formula & space group & system & measured & functional & volume per atom [Å3/atom] \\
\hline
WP$_2$ & C2/m & under uniaxial strain of -1.2% in the [001] direction & unstrained WP2 (C2/m): volume 14.60 Å³/atom (diffraction) & LDA & 14.2 \\
AlGa$_2$InO$_6$ & R3 & under uniaxial strain of -2% in the [11$\bar{2}$0] direction & - & MACE-MPA-0+D3(BJ) (machine-learned potential) & 10.1 \\